First-principles data

[r2SCAN] V₃Se₄ (space group No. 12): computed VBM–CBM gap = 0.00 eV
[HSE06] rubidium iodate (RbIO₃) (space group No. 160): computed VBM–CBM gap = 3.97 eV [expt.: optical gap 4.0 eV (at an unstated temperature)]
[HSE06] NiPtSe₄ (space group No. 10): computed VBM–CBM gap = 0.00 eV
[HSE06] UAu₂Sn (space group No. 139): computed VBM–CBM gap = 0.00 eV
[HSE06] SrGeAs₂ (space group No. 15): computed VBM–CBM gap = 1.10 eV
[r2SCAN] Sr₂FeGeN (space group No. 11): computed VBM–CBM gap = 0.00 eV
[HSE06] LaBiSe (space group No. 129): computed VBM–CBM gap = 0.00 eV
[HSE06] TlMnInI₄ (space group No. 11): computed VBM–CBM gap = 3.10 eV
[GW (G0W0 from r2SCAN)] CdZn₃Te₄ (space group No. 215): computed VBM–CBM gap = 2.28 eV
[r2SCAN] Rb₃La₂PuO₆ (space group No. 12): computed VBM–CBM gap = 0.92 eV
[r2SCAN+rVV10] La₆SbSe₃S₂ (space group No. 12): computed VBM–CBM gap = 0.00 eV
[r2SCAN] Y₃Pd₂Ga₄ (space group No. 12): computed VBM–CBM gap = 0.00 eV
[HSE06] TlVSbI₆ (space group No. 149): computed VBM–CBM gap = 2.43 eV
[HSE06] BaTi(AsO₄)₂ (space group No. 147): computed VBM–CBM gap = 4.61 eV
[HSE06] Ba₂Ag₂F₇ (space group No. 12): computed VBM–CBM gap = 0.84 eV
[HSE06] Ba₂₀Al₅Ru₇O₄₄ (space group No. 6): computed VBM–CBM gap = 0.00 eV
[r2SCAN+rVV10] In₃Bi (space group No. 71): computed VBM–CBM gap = 0.00 eV
[HSE06] Cu7V6O19 (space group P-1): computed VBM–CBM gap = 1.68 eV
[HSE06] Ba₄PdSeBr₂ (space group No. 10): computed VBM–CBM gap = 0.00 eV
[r2SCAN] antimony sulfate (Sb₂(SO₄)₃) (space group No. 14): computed VBM–CBM gap = 4.96 eV
[GW (G0W0 from r2SCAN)] ZnSc2S4 (space group Fd-3m): computed VBM–CBM gap = 2.07 eV [expt.: band gap 2.1 eV (powder, 300 K, optical)]
[HSE06] Sr₃CuMnO₆ (space group No. 15): computed VBM–CBM gap = 3.63 eV
[r2SCAN] Cu3SnSeS3 (space group Cm): computed VBM–CBM gap = 0.00 eV
[HSE06] Cs₂KSn₂Cl₇ (space group No. 139): computed VBM–CBM gap = 1.89 eV